DFT results

| formula | space group | case | theory | remark | result | observed |
|---|---|---|---|---|---|---|
| Ga7PAs6 | R3 | - | PET-MAD-S 1.6 (machine-learned potential) | - | elastic stiffness c44 36.69 GPa; νH 0.237; Vickers hardness predicted by an empirical model 6.224 GPa; longitudinal acoustic velocity (polycrystalline average) 4.830 km/s; shear sound speed (polycrystalline) 2.836 km/s; Debye temperature from elastic wave velocities 331.9 K | - |
| ordered AlP0.5As0.5 | R3m | - | SevenNet-0 (machine-learned potential) | - | elastic stiffness c44 31.64 GPa; νH 0.304; Vickers hardness predicted by an empirical model 5.345 GPa; longitudinal acoustic velocity (polycrystalline average) 6.474 km/s; shear sound speed (polycrystalline) 3.433 km/s; Debye temperature from elastic wave velocities 407.1 K | - |
| Hg2Zn4Se3Te3 | P3m1 | - | r²SCAN | doubtful | elastic stiffness c44 16.87 GPa; νH 0.339; longitudinal acoustic velocity (polycrystalline average) 3.431 km/s; shear sound speed (polycrystalline) 1.692 km/s; Debye temperature from elastic wave velocities 186.8 K | - |
| HfSiC2 | R3m | - | PET-OMat-S+D3(BJ) (machine-learned potential) | - | elastic stiffness c44 12.25 GPa | - |
| fluorite-type NiSi2 | - | - | GGA-PBEsol | - | elastic stiffness c44 74.74 GPa | - |
| Zr5CN4 | R-3m | - | PET-OMat-S (machine-learned potential) | - | elastic stiffness c44 153.8 GPa | - |
| ordered Mg0.75Zn0.25O | R-3m | - | rigid-ion Morse (force field) | - | elastic stiffness c44 100.4 GPa; νH 0.251; longitudinal acoustic velocity (polycrystalline average) 8.355 km/s; shear sound speed (polycrystalline) 4.818 km/s; Debye temperature from elastic wave velocities 754.4 K | - |
| VC | Fm-3m | lattice fixed to that of TiC | GGA-PBE | - | elastic stiffness c44 155.7 GPa; νH 0.178; longitudinal acoustic velocity (polycrystalline average) 8.547 km/s; shear sound speed (polycrystalline) 5.350 km/s; Debye temperature from elastic wave velocities 809.2 K | unstrained VC (Fm-3m): Poisson's ratio 0.22 (298 K) |
| δ-NbN | - | - | revPBE | doubtful: the cell's symmetry or starting geometry may have kept it from a lower structure | elastic stiffness c44 80.86 GPa | C44 117 GPa (295 K, neutron scattering) |
| Rb3BrI2 | P-3m1 | - | MACE-MPA-0 (machine-learned potential) | - | elastic stiffness c44 7.04 GPa; νH 0.295; longitudinal acoustic velocity (polycrystalline average) 2.248 km/s; shear sound speed (polycrystalline) 1.212 km/s; Debye temperature from elastic wave velocities 110.4 K | - |
| PtCoFe6 | R-3m | - | PET-OMat-S (machine-learned potential) | - | elastic stiffness c44 70.92 GPa; νH 0.295; longitudinal acoustic velocity (polycrystalline average) 5.243 km/s; shear sound speed (polycrystalline) 2.828 km/s; Debye temperature from elastic wave velocities 407.2 K | - |
| wurtzite GaAs | P6_3mc | - | GFN1-xTB (tight binding) | - | elastic stiffness c44 23.49 GPa; νH 0.272; Vickers hardness predicted by an empirical model 4.458 GPa; longitudinal acoustic velocity (polycrystalline average) 4.345 km/s; shear sound speed (polycrystalline) 2.432 km/s; Debye temperature from elastic wave velocities 279.2 K | GaAs (F-43m): Poisson's ratio 0.24, Knoop hardness 750 kgf/mm² (300 K), longitudinal speed of sound 5150 m/s, or 5.15 km/s, transverse speed of sound 3.35 km/s (300 K), Debye temperature 344 K (0 K) |
| TaTiAl2 | I4/mmm | - | PET-OMat-S (machine-learned potential) | - | elastic stiffness c44 125.0 GPa; νH 0.278 | - |
| Na3AuBr4 | I4/mmm | - | PET-OMAD-S (machine-learned potential) | - | elastic stiffness c44 6.79 GPa; νH 0.339; longitudinal acoustic velocity (polycrystalline average) 2.710 km/s; shear sound speed (polycrystalline) 1.336 km/s; Debye temperature from elastic wave velocities 152.9 K | - |
| perovskite-type Mn4C | - | lattice fixed to that of Mn4N | GGA-PBE | doubtful | elastic stiffness c44 127.2 GPa; largest local magnetic moment (spin contribution) 3.207 μB; νH 0.217; longitudinal acoustic velocity (polycrystalline average) 7.731 km/s; shear sound speed (polycrystalline) 4.647 km/s; Debye temperature from elastic wave velocities 699.8 K | - |
| In2Ga5P7 | R3m | - | PET-OMAD-S+D3(BJ) (machine-learned potential) | - | elastic stiffness c44 32.84 GPa; νH 0.291; Vickers hardness predicted by an empirical model 5.781 GPa; longitudinal acoustic velocity (polycrystalline average) 5.372 km/s; shear sound speed (polycrystalline) 2.919 km/s; Debye temperature from elastic wave velocities 351.5 K | - |